DFT results

| Crystal | Symmetry | Case | Method | Remark | Result | expt. |
|---|---|---|---|---|---|---|
| iridium monoboride (IrB) | P4/nmm, no. 129 | - | TM | - | calculated band gap 0.00 eV | - |
| Cd$_2$Mg$_3$Te$_6$Zn | P-4m2, no. 115 | - | PET-OMat-S (machine-learned potential) | - | volume per atom 34.3 Å^3/atom | - |
| AgSc4AlSe8 | P-42m | - | r²SCAN | - | volume per atom 29.0 Å^3/atom | - |
| Lu$_3$S$_8$Y | P1, no. 1 | on the lattice of YSc3S8 | GGA-PBEsol | - | average nearest-neighbour interatomic distance 2.427 Å; avg. NN distance at the Lu site (7 neighbors) 2.659 Å | - |
| MoB3 | R-3m | - | GGA-PBEsol | - | volume per atom 9.0 Å^3/atom | - |
| InGa3N3As | Cm | +1% biaxial strain in the (010) plane | GGA-PBEsol | - | volume per atom 14.8 Å^3/atom | - |
| GeReSr | P4/nmm, no. 129 | - | GAM | - | mean density of states in a window of roughly ±0.2 eV centred on E$_F$ 1.112 states/eV per atom | - |
| Pd2CuIn | P4/mmm | - | r2SCAN+rVV10 | - | mean density of states in a window of roughly ±0.2 eV centred on E$_F$ 0.213 states/eV per atom; mean Fermi speed 6.796 10⁵ m/s | - |
| CuPt$_2$Y | I4/mmm, no. 139 | - | PET-OMAD-S (machine-learned potential) | - | volume per atom 16.5 Å^3/atom | - |
| FK$_2$NbO$_3$ | I4mm, no. 107 | - | HSE | - | calculated band gap 3.08 eV | - |
| AgNaS$_2$Se$_2$Tl$_2$ | C2, no. 5 | - | LDA | - | volume per atom 27.1 Å^3/atom | - |
| α-CF4 | C2/c | at 2 GPa | DD-r2SCANH | - | calculated minimum direct band gap 17.40 eV | - |
| C$_3$PbSi$_3$Sn | Pm, no. 6 | -1% biaxial strain in the (001) plane | r2SCAN+rVV10 | - | volume per atom 15.6 Å^3/atom | - |
| C$_3$Si$_5$ | R3m, no. 160 | -2% uniaxial strain along [0001] | r2SCAN+D3(BJ)-ATM | - | calculated band gap 0.00 eV | - |
| AlCGd$_3$ | Pm-3m, no. 221 | - | r²SCAN | without LO-TO splitting | maximum zone-center phonon frequency (no LO-TO splitting) 259 cm^-1 | - |
| CaCdK$_2$Sb$_2$ | P-4m2, no. 115 | - | GGA-PBEsol | - | lowest Γ-point phonon frequency excluding acoustic modes (imaginary reported as negative) 71.00 cm^-1 | - |
| LaNi$_2$P$_2$ | I4/mmm, no. 139 | -1% biaxial strain in the (001) plane | LDA | - | mean density of states in a window of roughly ±0.2 eV centred on E$_F$ 0.390 states/eV per atom; strain energy 2.535 meV/atom; average in-plane stress (σ$_{xx}$ + σ$_{yy}$)/2 (tensile > 0) -2.161 GPa | - |
| NbNiB4 | Cmmm | - | TM | - | calculated band gap 0.00 eV | - |
| γ′-GaSe | R-3m | at 3 GPa | PET-OMAD-S+D3(BJ) (machine-learned potential) | - | volume per atom 21.6 Å^3/atom | GaSe (P63/mmc) at ambient pressure: volume = 24.24 Å³/atom (diffraction) |
| Nb10SnPb | C2/m | -0.75% uniaxial strain along [100] | BEEF-vdW | - | volume per atom 18.9 Å^3/atom | - |
| CSi$_3$ | P-6m2, no. 187 | +2.25% biaxial strain in the (0001) plane | SCAN+rVV10 | - | volume per atom 15.3 Å^3/atom | - |
| Ir$_2$RuW | I4/mmm, no. 139 | - | r2SCAN+rVV10 | - | mean density of states in a window of roughly ±0.2 eV centred on E$_F$ 0.621 states/eV per atom; mean Fermi speed 4.836 10⁵ m/s | - |
| AsGaPSb | R3m, no. 160 | - | GGA-PBEsol | - | formation energy per atom 0.06 eV per atom | - |
| CaC2N2Se2 | C2/c | +2.4% uniaxial strain along [010] | r²SCAN | without LO-TO splitting | maximum zone-center phonon frequency (no LO-TO splitting) 2072 cm^-1 | - |
| M'-lutetium orthotantalate | - | - | GGA-PBEsol | - | Voigt–Reuss–Hill shear modulus 70.93 GPa; Hill-averaged Young's modulus 183.5 GPa; total energy with respect to the C2/c structure -4.52 meV/atom; VRH Poisson's ratio 0.293; longitudinal wave velocity of the polycrystalline aggregate 4.962 km s⁻¹ | - |
| ordered Ga$_{0.25}$Al$_{0.75}$N | P-43m, no. 215 | +1.5% biaxial strain in the (001) plane, other dimensions held | RS-DDH | - | calculated minimum direct band gap 4.882 eV | Ga0.25Al0.75N (alloy, wurtzite, P63mc): band gap = 5.25 eV (film, 300 K, deep-UV photoluminescence) |
| Cs$_2$F$_6$KMo | Fm-3m, no. 225 | - | GGA-PBEsol | - | lowest Γ-point phonon frequency excluding acoustic modes (imaginary reported as negative) 21.94 cm^-1 | - |
| NbO$_6$Pb$_2$Ti | P4/mmm, no. 123 | +1% biaxial strain in the (001) plane | GGA-PBEsol | - | lowest Γ-point phonon frequency excluding acoustic modes (imaginary reported as negative) -39.76 cm^-1 | - |
| MgLi2SiSe4 | I-42m | - | GGA-PBEsol | - | volume per atom 23.1 Å^3/atom | - |
| K2TiRuO6 | Fm-3m | - | HSE | - | K$_0$ 189 GPa | - |
| Ga$_6$N$_8$SnZn | P-42m, no. 111 | - | GGA-PBEsol | - | Voigt–Reuss–Hill shear modulus 91.75 GPa; Hill-averaged Young's modulus 234.5 GPa; C$_{11}$ 251.5 GPa; C$_{12}$ 142.3 GPa; C$_{13}$ 139.8 GPa | - |
| CLiSc | F-43m, no. 216 | -1% uniaxial strain along [111] | GGA-PBEsol | - | strain energy 0.531 meV/atom; axial stress under uniaxial loading (tensile positive) -1.259 GPa | - |